Calculated properties

1. cubic diamond (C), +0.8% strain applied along the [001] axis: GFN1-xTB (tight binding) mean electron effective mass 0.37 electron masses [measured: unstrained C (diamond, Fd-3m): electron mass = 0.386 m_e (single crystal, conductivity, time-resolved cyclotron resonance)]
2. VMoC (R3m): r2SCAN density of states within about 0.2 eV of the Fermi level 0.724 states/eV per atom, mean Fermi velocity 3.688 10⁵ m/s
3. CaGe (Cmcm, orthorhombic), keeping the CaSi lattice: PBE density of states within about 0.2 eV of the Fermi level 0.432 states/eV per atom, mean Fermi velocity 4.159 10⁵ m/s
4. fcc Cu, (001) biaxial strain, ε = -0.75%: GFN1-xTB (tight binding) energy relative to the unstrained cell 0.202 meV/atom, mean in-plane stress, positive in tension -0.344 GPa
5. Li₂RhGa (F4̄3m, cubic): vdW-DF-cx density of states within about 0.2 eV of the Fermi level 0.334 states/eV per atom, mean Fermi velocity 7.705 10⁵ m/s
6. AgAlO2 (P63/mmc): PET-OMat-S (machine-learned potential) volume 11.4 Å³ per atom [measured: volume = 11.09 Å³/atom (diffraction)]
7. CsO₃Cl (R3m, rhombohedral): PBEsol shear modulus (Hill average) 8.42 GPa, Young's modulus (Hill average) 21.42 GPa, elastic constant C11 33.54 GPa, elastic constant C12 12.35 GPa, elastic constant C13 10.31 GPa
8. rorisite (CaFCl) (P4/nmm), +3% biaxial strain in the (001) plane: r2SCAN (remark: doubtful) hole mass (harmonic mean over directions) 1.756 m_e
9. ordered Si₀.₅Ge₀.₅ (P6̄m2, hexagonal): GFN1-xTB (tight binding) volume 23.2 Å³ per atom
10. TaPd₂ (Immm, orthorhombic): rev-vdW-DF2 formation energy -0.48 eV per atom
11. β-cristobalite-type GeO₂ (I4̄2d, tetragonal): PET-OMAD-S (machine-learned potential) mean lattice thermal conductivity at 300 K 13.93 W/(m K), lattice thermal conductivity across the c axis at 300 K 15.23 W/(m K), lattice thermal conductivity along the c axis at 300 K 11.32 W/(m K), mean lattice thermal conductivity at 300 K with a single isotope of each element 14.20 W/(m K) [measured: GeO2 (P42/mnm): thermal conductivity = 52.9 W/(m K) (film, 1100 nm, along c, 300 K, time-domain thermoreflectance)]
12. YScIn₂N₄ (I4̄m2, tetragonal): PBEsol formation energy -0.88 eV per atom
13. NaN3 (R-3m): r2SCAN (remark: doubtful: it includes the strain energy of another functional's geometry) formation energy -0.12 eV per atom [measured: formation enthalpy = 21.7 kJ/mol, or 0.0562 eV/atom (298.15 K)]
14. β-CoAl, +1.6% (001) biaxial strain, out-of-plane dimension fixed: PBEsol computed band gap 0.00 eV [measured: unstrained CoAl (Pm-3m): band gap = 0 eV (metallic, no gap)]
15. Mg₃PbSe₄ (P4̄3m, cubic): mBJ hole mass (harmonic mean over directions) 0.923 m_e
16. Rb₃TaO₈ (I4̄2m, tetragonal): PBEsol (remark: without LO-TO splitting) highest zone-center phonon frequency 903 cm⁻¹ [measured: highest zone-centre phonon = 831 cm⁻¹ (powder, room-temperature Raman)]
17. Ti2CN (P4/mmm): GFN1-xTB (tight binding) energy of mixing from TiC and TiN in the Fm-3m structure -57.85 meV/atom
18. rock salt BaTe: PW91 volume 44.0 Å³ per atom [measured: volume = 42.62 Å³/atom (diffraction)]
19. TaIrCo₂ (P4/mmm, tetragonal): PBE density of states within about 0.2 eV of the Fermi level 0.763 states/eV per atom, mean Fermi velocity 3.215 10⁵ m/s
20. gamma TiAl, (001) biaxial strain, ε = +3%: r2SCAN density of states within about 0.2 eV of the Fermi level 0.857 states/eV per atom, mean Fermi velocity 3.896 10⁵ m/s, Drude plasma energy (mean over directions) 4.892 eV, Drude plasma energy (in the basal plane) 5.108 eV, Drude plasma energy (along c) 4.427 eV, resistivity times mean free path, ρλ (mean over directions) 8.964 10⁻¹⁶ Ω m²
21. Ti₂AlC MAX phase (P6₃/mmc, hexagonal), +2% (0001) biaxial strain, out-of-plane dimension fixed: vdW-DF density of states within about 0.2 eV of the Fermi level 0.339 states/eV per atom
22. GaAl₂SbAs₂ (I4̄m2, tetragonal): r2SCAN mean electron effective mass 0.19 electron masses
23. rock salt TaC (Fm3̄m, cubic): PBEsol bulk modulus 346 GPa [measured: bulk modulus = 330 GPa (298 K, isothermal)]
24. cubic BN, under 8 GPa: PBE volume 5.8 Å³ per atom [measured: BN (F-43m) at ambient pressure: volume = 5.91 Å³/atom (diffraction)]
25. delafossite LaCuO₂: PBEsol (remark: without LO-TO splitting) highest zone-center phonon frequency 653 cm⁻¹ [measured: highest zone-centre phonon = 652 cm⁻¹ (3-layer polytype, powder, Raman)]
26. hexagonal K₃Sb: GLLB-SC mean electron effective mass 0.25 electron masses
27. SrBi2O6 (P-31m): PET-OMat-S (machine-learned potential) volume 16.8 Å³ per atom [measured: volume = 15.77 Å³/atom (diffraction)]
28. Li3Sb (Fm-3m), -1.6% biaxial strain in the (001) plane: PBEsol+D3(BJ) volume 15.8 Å³ per atom [measured: unstrained Li3Sb (Fm-3m): volume = 17.75 Å³/atom (diffraction)]
29. BaAlSiH (P3m1): PBE0@PBE computed smallest direct gap 2.295 eV
30. KF (Fm-3m), at 10 GPa: PET-OMAD-S (machine-learned potential) bulk modulus 76 GPa [measured: KF (NaCl structure, Fm-3m) at ambient pressure: bulk modulus = 30.22 GPa (ultrasonic)]
31. wolframite InTaO₄: LDA volume 11.7 Å³ per atom [measured: volume = 11.98 Å³/atom (diffraction)]
32. alpha-Ta2C (P-3m1), at 3 GPa: r2SCAN resistivity from phonons at 300 K (in the basal plane) 14.68 μΩ cm, resistivity from phonons at 300 K (along c) 11.63 μΩ cm, electron-phonon coupling constant λ 0.193, electrons' mean free path at 300 K 18.28 nm [measured: Ta2C (P-3m1) at ambient pressure: resistivity = 49 μΩ cm (293 K)]